Calculated properties

According to r²SCAN, trigonal CdRhCsH<sub>6</sub> [P312] has a calculated smallest valence-to-conduction band separation at the same k-point of 3.25 eV.
At the HSE level, Na3USn2Se6 [C2/m] shows a calculated smallest valence-to-conduction band separation at the same k-point of 1.22 eV.
At the HSE level, monoclinic GaBeKAs<sub>2</sub> [C2/m] shows a calculated smallest valence-to-conduction band separation at the same k-point of 1.51 eV and a calculated band-gap energy (incl. SOC) of 1.45 eV.
According to HSE, Tl2PbPaBr8 [P2/m] has a calculated smallest valence-to-conduction band separation at the same k-point of 3.21 eV.
At the r²SCAN level, trigonal BiYTeO<sub>6</sub> [P-31c] shows a calculated smallest valence-to-conduction band separation at the same k-point of 2.67 eV and a calculated band-gap energy (incl. SOC) of 2.29 eV.
At the HSE level, triclinic C<sub>10</sub>H<sub>18</sub>Cl<sub>4</sub>CoN<sub>2</sub>O<sub>2</sub> [P-1] shows a calculated smallest valence-to-conduction band separation at the same k-point of 4.58 eV.
At the HSE level, K3MgCd2Cl9 [P-3m1] shows a calculated smallest valence-to-conduction band separation at the same k-point of 4.23 eV and a calculated band-gap energy (incl. SOC) of 4.16 eV.
According to HSE, C6H18O8P2Zn [C2/c] has a calculated smallest valence-to-conduction band separation at the same k-point of 7.22 eV and a calculated band-gap energy (incl. SOC) of 7.20 eV.
According to HSE, orthorhombic TaK<sub>7</sub>As<sub>4</sub> [Pmn2<sub>1</sub>] has a calculated smallest valence-to-conduction band separation at the same k-point of 1.88 eV, a calculated band-gap energy (incl. SOC) of 1.87 eV and a calculated lowest direct energy gap with spin–orbit effects of 1.87 eV. Measurements on TaK7As4 (Pmn21) find a band gap of 1.8 eV.
At the HSE level, rhombohedral VHTeSe [R3m] shows a calculated smallest valence-to-conduction band separation at the same k-point of 1.79 eV, a calculated band-gap energy (incl. SOC) of 1.12 eV and a calculated lowest direct energy gap with spin–orbit effects of 1.67 eV.
According to HSE, K7SrGd2B15O30 [R32] has a calculated smallest valence-to-conduction band separation at the same k-point of 6.10 eV.
At the HSE level, PN4H8At [P4/nbm] shows a calculated smallest valence-to-conduction band separation at the same k-point of 4.38 eV, a calculated band-gap energy (incl. SOC) of 3.82 eV and a calculated lowest direct energy gap with spin–orbit effects of 3.82 eV.
According to HSE, TlCrSeO6 [P312] has a calculated smallest valence-to-conduction band separation at the same k-point of 1.18 eV.
According to r²SCAN, monoclinic NbGaSr<sub>2</sub>O<sub>6</sub> [C2/m] has a calculated smallest valence-to-conduction band separation at the same k-point of 3.90 eV. When NbGaSr2O6 (I4/m) is measured, the band gap is 3.8 eV (powder, diffuse reflectance).
At the GW (G0W0@HSE06) level, trigonal Ge<sub>3</sub>Te<sub>2</sub>Se [P-3m1] shows a calculated smallest valence-to-conduction band separation at the same k-point of 0.41 eV, a spectral weight of the quasiparticle peak at the VBM of 0.79 and a spectral weight of the quasiparticle peak at the CBM of 0.78.
At the HSE level, rhombohedral NbLi<sub>6</sub>RbO<sub>6</sub> [R-3m] shows a calculated smallest valence-to-conduction band separation at the same k-point of 5.54 eV and a calculated band-gap energy (incl. SOC) of 5.32 eV.
According to HSE, monoclinic Pr<sub>2</sub>OCl<sub>3</sub> [C2/m] (remark: 4f levels left out) has a calculated smallest valence-to-conduction band separation at the same k-point of 1.68 eV.
According to HSE, rhombohedral AuSr<sub>2</sub>O<sub>2</sub>F [R-3m] has a calculated smallest valence-to-conduction band separation at the same k-point of 3.91 eV, a calculated band-gap energy (incl. SOC) of 3.72 eV and a calculated lowest direct energy gap with spin–orbit effects of 3.74 eV.
According to HSE, In2S3 [Pbam] has a calculated smallest valence-to-conduction band separation at the same k-point of 2.11 eV and a calculated band-gap energy (incl. SOC) of 2.11 eV. Measurements on In2S3 (I41/amd) find a band gap of 2.1 eV. Measurements on In2S3 (β, I41/amd) find a smallest direct gap of 2.03 eV (300 K, optical).
According to HSE, trigonal CeCaTlBr<sub>6</sub> [P-31c] has a calculated smallest valence-to-conduction band separation at the same k-point of 4.60 eV.
At the HSE level, monoclinic TiPaRbO<sub>5</sub> [C2/c] shows a calculated smallest valence-to-conduction band separation at the same k-point of 5.14 eV, a calculated band-gap energy (incl. SOC) of 4.86 eV and a calculated lowest direct energy gap with spin–orbit effects of 4.86 eV.
According to HSE, C4H10Cl2N2NiO2 [P21/c] has a calculated smallest valence-to-conduction band separation at the same k-point of 5.37 eV.
According to r²SCAN, NbNiIn [F-43m] has a calculated smallest valence-to-conduction band separation at the same k-point of 0.26 eV.
At the HSE level, orthorhombic TaMnBa<sub>4</sub>O<sub>8</sub> [Cmmm] shows a calculated smallest valence-to-conduction band separation at the same k-point of 3.12 eV and a calculated band-gap energy (incl. SOC) of 2.67 eV.
According to HSE, Ba2Ti3Ir4O18 [P21/c] has a calculated smallest valence-to-conduction band separation at the same k-point of 1.50 eV.
At the r²SCAN level, RaCe2MnS5 [I4/mcm] shows a calculated smallest valence-to-conduction band separation at the same k-point of 0.58 eV and a calculated band-gap energy (incl. SOC) of 0.55 eV.
According to HSE, monoclinic C<sub>6</sub>H<sub>16</sub>MgO<sub>8</sub> [P2<sub>1</sub>/c] has a calculated smallest valence-to-conduction band separation at the same k-point of 7.25 eV and a calculated band-gap energy (incl. SOC) of 7.25 eV.
According to HSE, trigonal CuRaKF<sub>6</sub> [P312] has a calculated smallest valence-to-conduction band separation at the same k-point of 4.28 eV and a calculated band-gap energy (incl. SOC) of 4.20 eV.
At the r2SCAN+rVV10 level, orthorhombic CdCuRbS<sub>2</sub> [Cmme] shows a calculated smallest valence-to-conduction band separation at the same k-point of 2.47 eV.
At the HSE level, tetragonal In<sub>2</sub>MgSe<sub>4</sub> [I-42m] shows a calculated smallest valence-to-conduction band separation at the same k-point of 1.99 eV, a calculated band-gap energy (incl. SOC) of 1.85 eV and a calculated lowest direct energy gap with spin–orbit effects of 1.85 eV.
At the HSE level, trigonal BaAg<sub>2</sub>C<sub>2</sub>O<sub>6</sub> [P-3] shows a calculated smallest valence-to-conduction band separation at the same k-point of 4.78 eV and a calculated band-gap energy (incl. SOC) of 4.06 eV.
At the HSE level, orthorhombic HIO<sub>3</sub> [P2<sub>1</sub>2<sub>1</sub>2<sub>1</sub>] shows a calculated smallest valence-to-conduction band separation at the same k-point of 4.53 eV, a calculated band-gap energy (incl. SOC) of 4.27 eV and a calculated lowest direct energy gap with spin–orbit effects of 4.36 eV.